Q: What does GGA-PBE give for PdFe (P4/mmm) (on the lattice of NiFe)?
A: The density of states within about 0.2 eV of the Fermi level is 0.539 states/eV per atom, the mean Fermi velocity is 5.277 10⁵ m/s, the spin polarisation near the Fermi level is -33.87 % and the largest spin moment on one atom is 2.644 μB.
Experiment gives unstrained PdFe (alloy, Fm-3m) an ordered moment of 2.85 μB (for Fe).

Q: What does DFT-LDA give for tetragonal copper(II) oxide (CuO) (#131) (+0.5% (001) biaxial strain)?
A: The lowest optical phonon at the zone centre (negative if imaginary) is 180.8 cm⁻¹.

Task: estimate the SCAN result for HgCd5Te6 (Cm).
Answer: mean electron effective mass 0.05 m_e

Q: What does DFT-LDA give for orthorhombic Cs2ZnS2 (#72)?
A: The volume is 29 Å³/atom.